SrNdAgSe2S [Cmcm, No. 63]
functional: HSE06
remark: 4f levels left out
calculated direct band gap: 2.51 eV

La3RuI3 [P2_1/m, No. 11]
functional: HSE06
calculated direct band gap: 0.17 eV
calculated fundamental gap including spin–orbit effects: 0.12 eV
calculated lowest direct bandgap including spin-orbit interaction: 0.16 eV

CsCl-type CsF [Pm-3m]
functional: HSE06
calculated direct band gap: 7.99 eV
calculated fundamental gap including spin–orbit effects: 7.93 eV
measured: CsF (Fm-3m): band gap 10.0 eV

NaZn2GaS4 [I-42m, No. 121]
functional: HSE06
calculated direct band gap: 3.34 eV
calculated fundamental gap including spin–orbit effects: 3.33 eV

YCu3O4 [Pm-3n, No. 223]
functional: HSE06
calculated direct band gap: 0.31 eV

Rb2PaTaO6 [P4mm, No. 99]
functional: HSE06
calculated direct band gap: 4.86 eV
calculated fundamental gap including spin–orbit effects: 4.75 eV
calculated lowest direct bandgap including spin-orbit interaction: 4.82 eV

MgGeSiO5 [C2/c, No. 15]
functional: HSE06
calculated direct band gap: 6.00 eV
calculated fundamental gap including spin–orbit effects: 5.64 eV

C4H20FO4P [I41/a]
functional: HSE06
calculated direct band gap: 7.99 eV
calculated fundamental gap including spin–orbit effects: 7.99 eV

C10H7ClN4O7 [P-1, No. 2]
functional: HSE06
calculated direct band gap: 3.77 eV
calculated fundamental gap including spin–orbit effects: 3.72 eV

Sr3ZnCoO6 [P-1, No. 2]
functional: r2SCAN+U
calculated direct band gap: 1.69 eV

YbAl3(BO3)4 [R32]
functional: HSE06
calculated direct band gap: 3.96 eV

Ag7CoF12 [P-1, No. 2]
functional: HSE06
calculated direct band gap: 0.96 eV

PbU2S5 [P2_1/c, No. 14]
functional: HSE06
calculated direct band gap: 1.88 eV

PrHf3F15 [R3m]
functional: HSE06
remark: 4f levels left out
calculated direct band gap: 9.24 eV
calculated fundamental gap including spin–orbit effects: 9.05 eV
calculated lowest direct bandgap including spin-orbit interaction: 9.07 eV

Tl3Sc2UTe6 [C2/m]
functional: HSE06
calculated direct band gap: 0.85 eV

ZrO2 [P4/n, No. 85]
functional: HSE06
calculated direct band gap: 5.22 eV
calculated fundamental gap including spin–orbit effects: 5.02 eV
measured: ZrO2 (P21/c): band gap 5.5 eV; ZrO2 (monoclinic, P21/c): smallest direct gap 5.3 eV (electron energy loss spectroscopy)

Na2SrGeI6 [R3, No. 146]
functional: r2SCAN+rVV10
calculated direct band gap: 3.33 eV
calculated fundamental gap including spin–orbit effects: 3.07 eV

K2SnCl4F2 [C2/m, No. 12]
functional: HSE06
calculated direct band gap: 4.69 eV
calculated fundamental gap including spin–orbit effects: 4.69 eV
calculated lowest direct bandgap including spin-orbit interaction: 4.69 eV

K2BeSnF6 [P1]
functional: HSE06
calculated direct band gap: 5.95 eV
calculated fundamental gap including spin–orbit effects: 5.89 eV
calculated lowest direct bandgap including spin-orbit interaction: 5.93 eV

Hg4TeS3 [Pmn21]
functional: GW (G₀W₀@HSE06)
calculated direct band gap: 0.32 eV
Z_VBM: 0.72
renormalisation factor Z at the conduction-band minimum: 0.75

CdZn4Se5 [P3m1]
functional: HSE06
calculated direct band gap: 1.84 eV
calculated fundamental gap including spin–orbit effects: 1.70 eV
calculated lowest direct bandgap including spin-orbit interaction: 1.70 eV
measured: Cd0.2Zn0.8Se (alloy, zincblende, F-43m): band gap 2.37 eV (film, 300 K, spectroscopic ellipsometry)

Na6PbBr8 [Fm-3m, No. 225]
functional: r2SCAN+rVV10
calculated direct band gap: 4.26 eV
calculated fundamental gap including spin–orbit effects: 3.35 eV

Na2TlInF6 [R3, No. 146]
functional: HSE06
calculated direct band gap: 5.52 eV
calculated fundamental gap including spin–orbit effects: 5.14 eV
calculated lowest direct bandgap including spin-orbit interaction: 5.42 eV

C2H7Cl2MnNO2 [C2/c, No. 15]
functional: HSE06
calculated direct band gap: 5.31 eV

BaMoF6 [P-1, No. 2]
functional: HSE06
calculated direct band gap: 2.29 eV

NaBaNbSe4 [P21/m]
functional: HSE06
calculated direct band gap: 2.26 eV
calculated fundamental gap including spin–orbit effects: 2.20 eV

Rb3P6N11 [P4_132, No. 213]
functional: HSE06
calculated direct band gap: 5.32 eV
calculated fundamental gap including spin–orbit effects: 5.32 eV

GaBr2F [Pnna, No. 52]
functional: HSE06
calculated direct band gap: 4.38 eV
calculated fundamental gap including spin–orbit effects: 4.31 eV

C5H5ClN2 [P2_1/c, No. 14]
functional: HSE06
calculated direct band gap: 4.06 eV
calculated fundamental gap including spin–orbit effects: 3.88 eV

Rb2Li14Sn3O14 [Immm]
functional: HSE06
calculated direct band gap: 5.14 eV
calculated fundamental gap including spin–orbit effects: 5.14 eV
calculated lowest direct bandgap including spin-orbit interaction: 5.14 eV

Na2GaCrO4 [P2/m, No. 10]
functional: r2SCAN+U
calculated direct band gap: 3.76 eV

SrCo4O8 [C2/m, No. 12]
functional: HSE06
calculated direct band gap: 2.50 eV